Computed values

ordered K$_{0.5}$Rb$_{0.5}$Au (Fm$\bar{3}$m, No. 225), biaxial ε$_{∥}$ = -2.4%, (001) plane; PBEsol+D3; wavenumber of the lowest-lying optical phonon at the Brillouin zone centre (negative if imaginary) 52.16 1/cm
gamma-Li3AsO4 (Pnma); HSE06@PBE; calculated E$_{g}$ (direct) 6.032 eV
wurtzite aluminium antimonide (P6$_{3}$mc, No. 186), biaxial ε$_{∥}$ = -1%, (11$\bar{2}$0) plane; DFT (PBEsol); average volume per atom 28.9 Å³ per atom [experimental value: unstrained AlSb (F-43m): volume 28.86 Å³/atom (diffraction)]
Fe3Co2Mn (Cmmm); revPBE (remark: doubtful: it includes the strain energy of another functional's geometry); formation energy from the elements 0.00 eV/atom